Computed values

- Sn$_{2}$MgO$_{3}$ (#129): revTPSS calculated band gap 1.12 eV
- Pb$_{2}$SSe (#38): HSE06@PBE calculated band gap 1.23 eV; vs observed: PbS0.5Se0.5 (alloy, Fm-3m): band gap = 0.33 eV (300 K)
- Ga$_{3}$NPAs (#156), +1.2% isotropic strain within the (11$\bar{2}$0) plane: GGA-PBE calculated band gap 0.00 eV
- InGaS$_{2}$ (#160): PBE+D3(BJ) calculated band gap 0.95 eV